1. MgSc₂Ir in P4/mmm: DFT (r2SCAN) enthalpy of formation -0.62 eV per atom
2. PdAg in Pm3̄m: DFT (LDA) mean carrier speed at the Fermi energy 4.058 10⁵ m/s
3. trilithium phosphate in P3̄m1: rVV10 Voigt–Reuss–Hill shear modulus 36.07 GPa, Hill-averaged Young's modulus 92.90 GPa, C11 124.0 GPa, C12 73.81 GPa, C13 38.80 GPa
4. MgGaAlSe₂STe in P1: LAK enthalpy of formation -0.98 eV per atom
5. cubic mercuric telluride in F4̄3m, (001) plane strained biaxially by +2.4%, remaining dimensions unchanged: LAK E(ε) − E(0) 9.542 meV per atom, avg. in-plane stress (+ = tension) 1.564 GPa
6. GaAl₄P₂As₃ in I4̄m2: hybrid DFT (HSE06) computed energy gap 2.17 eV
7. MgY₂Ag in P4mm: DFT-PBEsol DOS within ~0.2 eV of EF 1.254 states/eV per atom, mean carrier speed at the Fermi energy 2.457 10⁵ m/s, Voigt–Reuss–Hill shear modulus 19.71 GPa, Hill-averaged Young's modulus 52.51 GPa, C11 72.91 GPa, C12 40.48 GPa
8. TiNbSiGe in Pmm2: PET-MAD-S 1.6 (machine-learned potential) (remark: doubtful: it relaxed to a cell whose proportions differ from the given one's by over 8%) lowest zone-center optical phonon frequency (negative if imaginary) 154.8 cm⁻¹
9. Nb3Co4Zn in R-3m, on the lattice of Cr3Co4Zn: DFT-PBEsol (remark: without LO-TO splitting) highest optical phonon frequency at Γ 337 cm⁻¹
10. LaZn₄In in Cmmm: HSE03 volume 20.0 Å³/atom
11. Pt3S2Se4 in P-3m1: rVV10 volume 20.9 Å³/atom
12. Sn2S3 in C2/m: DFT (LDA) DOS within ~0.2 eV of EF 0.279 states/eV per atom
13. Ni₃Au₃Pd₂ in C222: PBEsol+DMFT long-time d-shell moment in the paramagnet (maximum over sites) 0.783 μB, largest instantaneous d-shell magnetic moment 1.040 μB, quasiparticle mass renormalization 4.729
14. Ag₂SnCl₆ in R3̄: DFT-PBEsol enthalpy of formation -0.78 eV per atom
15. Fe₂CoPtNi₂ in P4mm, -0.8% biaxial strain parallel to (110): DFT (r2SCAN) lattice parameter a 2.599 Å, cell parameter along the c axis 10.61 Å, mass per unit volume 11.20 g cm⁻³, mean nearest-neighbour (NN) spacing 2.510 Å, minimum distance from Fe to its nearest neighbors 2.481 Å, largest Fe–ligand distance in the first coordination shell 2.599 Å
16. tetragonal palladium monoxide in P4₂/mmc, +2% axial strain in the [001] direction: r²SCAN0 volume 12.3 Å³/atom; vs observed: unstrained PdO (P42/mmc): volume 12.23 Å³/atom (diffraction)
17. TiPd in P4/nmm: PET-MAD-S 1.6 (machine-learned potential) volume 15.7 Å³/atom; vs observed: TiPd (Pm-3m): volume 16.08 Å³/atom (diffraction)
18. V₂Se₃Te in P6̄m2: HSE06+D3(BJ) (remark: without LO-TO splitting) highest optical phonon frequency at Γ 379 cm⁻¹
19. YPd₅Te in P4/mmm: PET-OMat-S (machine-learned potential) volume 18.7 Å³/atom
20. MgCd₃Hg₂Te₆ in P3m1: DFT (r2SCAN) direction-averaged hole mass mh (harmonic mean) 0.154 m_0
21. full-Heusler Ba₂AuSb, +4.5% biaxial strain parallel to (001): DFT (LDA) volume 34.4 Å³/atom
22. BaRuIrGe₂ in I4̄m2: hybrid DFT (HSE06) lowest zone-center optical phonon frequency (negative if imaginary) 96.99 cm⁻¹
23. pyrite-type SiO2 in Pa-3, at 3 GPa: non-SCC DFTB (tight binding) volume 6.9 Å³/atom; vs observed: SiO2 (P3221) at ambient pressure: volume 12.55 Å³/atom (diffraction)
24. HgZnSeS in Cc, +1.2% axial strain in the [010] direction: MACE-MPA-0 (machine-learned potential) volume 25.2 Å³/atom
25. NbMo₅ in Cmmm: WC (remark: without LO-TO splitting) highest optical phonon frequency at Γ 273 cm⁻¹
26. MnP-type PdSi in Pnma, -3.6% biaxial strain in the (100) plane, other dimensions held: PET-OMat-S (machine-learned potential) lowest zone-center optical phonon frequency (negative if imaginary) 96.68 cm⁻¹
27. CaMg₂Ag₄ in I4/mmm: hybrid DFT (HSE06) computed energy gap 0.00 eV
28. MoSbF₆ in R3̄: hybrid DFT (HSE06) (remark: doubtful: it relaxed to a cell whose proportions differ from the given one's by over 8%) lowest zone-center optical phonon frequency (negative if imaginary) 51.51 cm⁻¹
29. VAgGa in P4/nmm: DFT (r2SCAN) phonon contribution to the basal-plane electrical resistivity at room temperature 13.58 micro-ohm cm, phonon resistivity ρph parallel to c at room temperature 146.4 micro-ohm cm, λe-ph 0.357, mean free path le of conduction electrons at room temperature 7.982 nm
30. MgScPtCu in F4̄3m: DFT-PBEsol enthalpy of formation -0.66 eV per atom
31. MgAuZn2 in P4/mmm: hybrid DFT (HSE06) DOS within ~0.2 eV of EF 0.272 states/eV per atom, mean carrier speed at the Fermi energy 12.57 10⁵ m/s
32. CsCl-type CsAu in Pm-3m: DFT (r2SCAN) (remark: without LO-TO splitting) highest optical phonon frequency at Γ 58 cm⁻¹